First-principles data

B3PW91 gives Hf2Zr2Se7Te (Pm, monoclinic) (+0.75% uniaxial strain along [100]) a computed minimum direct band gap of 0.891 eV.
DSH predicts that C6H22F4N2Sn (P-1) has a computed minimum direct band gap of 9.256 eV.
HSEsol predicts that cobalt sulfarsenide (P213, cubic) has a computed minimum direct band gap of 2.009 eV.
HISS gives ordered HgSe0.125Te0.875 (Pmm2, orthorhombic) a computed minimum direct band gap of 0.160 eV.
DFT (PBEsol) gives ordered ZnS0.25Se0.75 (Pmn21, orthorhombic) a computed minimum direct band gap of 1.467 eV.
In experiments on Ta2O5 (Amm2), the band gap is 4.0 eV (powder, diffuse reflectance). GW (G₀W₀@r2SCAN) predicts that B-Ta2O5 (C2/c) has a computed minimum direct band gap of 4.917 eV.
LC-ωPBE gives Cs2GeF2Br2Cl2 (Fmmm, orthorhombic) a computed minimum direct band gap of 9.345 eV.
hybrid DFT (HSE06) predicts that Sc3InGaN5 (Imm2, orthorhombic) (-1.5% biaxial strain in the (001) plane) has a computed minimum direct band gap of 2.112 eV, an E_strain of 7.971 meV/atom and a mean in-plane stress σ∥ (positive = tensile) of -7.438 GPa.
Measurements on unstrained GeO2 (rutile, P42/mnm) find a band gap of 4.68 eV. hybrid DFT (HSE06) gives α-cristobalite GeO2 (P41212) (-1% uniaxial strain along [100]) a computed minimum direct band gap of 5.561 eV, an E_strain of 0.363 meV/atom and an applied uniaxial stress (σ > 0 for tension) of -0.448 GPa.
HSE06+D3 predicts that C4H7BrINS2 (Cc, monoclinic) (-3% uniaxial strain along [100]) has a computed minimum direct band gap of 3.659 eV.
M08-SO predicts that ordered Zr0.5Ti0.5S2 (P2/m, monoclinic) (+1.5% biaxial strain in the (100) plane) has a computed minimum direct band gap of 3.904 eV.
DFT-LDA gives Al4P3Sb (P-4m2) a computed minimum direct band gap of 0.794 eV.
ωB97X gives NaYbSe2 (P63/mmc) (remark: 4f levels left out) a computed minimum direct band gap of 8.083 eV.
GW (G₀W₀@r2SCAN) predicts that Ca2ScO3F (P4/nmm, tetragonal) (on the lattice of Sr2ScO3F) has a computed minimum direct band gap of 4.941 eV.
HSEsol predicts that SrK6F8 (R-3, rhombohedral) has a computed minimum direct band gap of 7.428 eV.
GW (G₀W₀@r2SCAN) gives C22H24S2 (P-1, triclinic) a computed minimum direct band gap of 4.610 eV.
hybrid DFT (HSE06) predicts that Nb2MoO8 (Cmm2) has a computed minimum direct band gap of 3.063 eV.
DFT (r2SCAN) gives tetragonal strontium tungstate (-1.2% biaxial strain in the (110) plane) a computed minimum direct band gap of 4.799 eV.
DFT (r2SCAN) predicts that AgNCO (R3m, rhombohedral) has a computed minimum direct band gap of 2.170 eV.
hybrid DFT (HSE06) predicts that Bi4SSeTe4 (R3m) (+1% uniaxial strain along [11-20]) has a computed minimum direct band gap of 0.472 eV.
HSE06+D3(BJ) gives C4H5N3O5 (P-1, triclinic) (-1.2% biaxial strain in the (001) plane) a computed minimum direct band gap of 3.862 eV.
HSE06+D3 gives C8H10 (P21/c, monoclinic) a computed minimum direct band gap of 5.391 eV.
r2SCAN+rVV10 predicts that PbSnS2 (Amm2, orthorhombic) has a computed minimum direct band gap of 1.127 eV.
HSE06+D3 gives C7H5P (Pc, monoclinic) (+1% uniaxial strain along [010]) (remark: doubtful: the cell may not be fully relaxed) a computed minimum direct band gap of 4.175 eV, a harmonic average of the effective mass of holes over crystal directions of 2.623 m_0, an E_strain of -0.045 meV/atom and an applied uniaxial stress (σ > 0 for tension) of 0.110 GPa.